At the rigid-ion Morse (force field) level, low quartz (SiO<sub>2</sub>) shows a mean atomic volume of 12.7 Å^3/atom. Experiment gives it a volume of 12.56 Å³/atom (diffraction).